{"formula": "TiMo15", "sg": "Pm-3m", "xc": "DFT-PBEsol", "volume [Å³ per atom]": 15.3}
{"formula": "LaZr2Ir2", "sg": "I4/mmm", "xc": "DFT-PBEsol", "volume [Å³ per atom]": 22.2}
{"formula": "Co3Ge2S2", "sg": "R-3m", "xc": "DFT-PBEsol", "volume [Å³ per atom]": 13.2}
{"formula": "BaPdS2", "sg": "Cmcm", "case": "-3% biaxial strain in the (001) plane", "xc": "optB88-vdW", "volume [Å³ per atom]": 24.9}
{"formula": "TaV2MoO6", "sg": "R3", "case": "-1.6% biaxial strain in the (0001) plane", "xc": "DFT-PBEsol", "volume [Å³ per atom]": 10.1}
{"formula": "Rb2NbSeCl5", "sg": "I4mm", "xc": "DFT-HSE06", "volume [Å³ per atom]": 30.6}
{"formula": "TiNbNi2Zn2", "sg": "P-3m1", "case": "-0.75% biaxial strain in the (0001) plane", "xc": "DFT-r2SCAN", "volume [Å³ per atom]": 13.3}
{"formula": "CoPtAg2Al4", "sg": "P4mm", "xc": "DFT-PBEsol", "volume [Å³ per atom]": 14.4}
{"formula": "TaW2", "sg": "P63/mmc", "xc": "DFT-r2SCAN", "volume [Å³ per atom]": 17.3}
{"formula": "C26H10N4", "sg": "P-1", "case": "at 2 GPa", "xc": "r²SCAN+D3(BJ)", "volume [Å³ per atom]": 9.6, "expt.": "C26H10N4 (P-1) at ambient pressure: volume = 12.45 Å³/atom (100 K, diffraction)"}
{"formula": "Pb3CdTe4", "sg": "R-3m", "case": "-1.2% biaxial strain in the (0001) plane", "xc": "GFN1-xTB (tight binding)", "volume [Å³ per atom]": 29.6}
{"formula": "Ti3Ag3Au", "sg": "Cmmm", "xc": "MACE-MPA-0 (machine-learned potential)", "volume [Å³ per atom]": 17.1}
{"formula": "Sr3MnN3", "sg": "P63/m", "xc": "DFT-PBEsol", "volume [Å³ per atom]": 18.6}
{"formula": "Mn3Al2Ge", "sg": "Cmmm", "xc": "DFT-PBEsol", "volume [Å³ per atom]": 12.6}
{"formula": "chalcopyrite AIS", "xc": "DFT-r2SCAN", "volume [Å³ per atom]": 24.6, "expt.": "volume = 24.16 Å³/atom (diffraction)"}
{"formula": "Hg2Mg5S4Se3", "sg": "R3m", "case": "+3% biaxial strain in the (11-20) plane", "xc": "DFT-HSE06", "volume [Å³ per atom]": 25.9}